Calculated properties

VCoSi [Pnma], under biaxial strain of -1.5% in the (001) plane | DFT-PBEsol | length of lattice vector a 5.803 Å | unit-cell edge length b 3.467 Å | unit-cell edge length c 6.831 Å | crystallographic density Dx 6.667 g/cm³ | average nearest-neighbor distance 2.295 Å | minimum distance from Co to its nearest neighbors 2.213 Å [observed: VCoSi (Pnma): a = 5.954, b = 3.596, c = 6.856 Å (293 K, diffraction, on the paper's own axes)]
trigonal Te [P3121], +1% uniaxial strain along [1-100] | PBE+D3(BJ) | length of lattice vector a 4.340 Å | unit-cell edge length c 5.957 Å | crystallographic density Dx 6.583 g/cm³ | average nearest-neighbor distance 2.914 Å | minimum distance from Te to its nearest neighbors 2.913 Å | largest Te–ligand distance in the first coordination shell 2.916 Å [observed: unstrained Te (P3121): density 6.232 g/cm³ (298 K); unstrained Te (hexagonal A8, P3121): a = 4.457, c = 5.926 Å]
SnPbGe2 [Pmm2], under biaxial strain of -2.4% in the (100) plane | DFT-PBEsol | length of lattice vector a 4.397 Å | unit-cell edge length b 4.308 Å | unit-cell edge length c 6.200 Å | crystallographic density Dx 6.662 g/cm³ | average nearest-neighbor distance 2.603 Å | minimum distance from Pb to its nearest neighbors 2.691 Å
In6Te7 [P21/m], at 2 GPa | DFT-PBEsol | length of lattice vector a 9.764 Å | unit-cell edge length b 4.263 Å | unit-cell edge length c 18.13 Å | crystallographic density Dx 7.094 g/cm³ | average nearest-neighbor distance 2.917 Å | minimum distance from In to its nearest neighbors 2.860 Å
h-boron nitride [P63/mmc], uniaxial [11-20] strain of -0.8% | rev-vdW-DF2 | length of lattice vector a 2.508 Å | unit-cell edge length c 6.544 Å | crystallographic density Dx 2.323 g/cm³ | average nearest-neighbor distance 1.443 Å | minimum distance from B to its nearest neighbors 1.443 Å | largest B–ligand distance in the first coordination shell 1.449 Å [observed: unstrained BN (hexagonal, graphite-like, P63/mmc): a = 2.504, c = 6.674 Å; unstrained BN (layered, graphite-like, P63/mmc): density 2.25 g/cm³]
CrTaSe4, 2D sheet, uniaxially strained by +1.6% along a shortest lattice vector | DFT-PBEsol | length of lattice vector a 3.501 Å | unit-cell edge length b 5.852 Å | average nearest-neighbor distance 2.499 Å | height difference Δz between the highest and lowest atoms 3.193 Å | minimum distance from Ta to its nearest neighbors 2.549 Å | largest Ta–ligand distance in the first coordination shell 2.581 Å
ZrTiSi4 [C2/m], -1% biaxial strain in the (010) plane | DFT-r2SCAN | length of lattice vector a 14.12 Å | unit-cell edge length b 3.640 Å | unit-cell edge length c 7.158 Å | crystallographic density Dx 4.541 g/cm³ | average nearest-neighbor distance 2.507 Å | minimum distance from Si to its nearest neighbors 2.328 Å
RhPt [R-3m], under biaxial strain of -1.5% in the (10-10) plane | DFT-PBEsol | length of lattice vector a 2.747 Å | unit-cell edge length c 13.11 Å | crystallographic density Dx 17.60 g/cm³ | average nearest-neighbor distance 2.684 Å | minimum distance from Pt to its nearest neighbors 2.684 Å | largest Pt–ligand distance in the first coordination shell 2.747 Å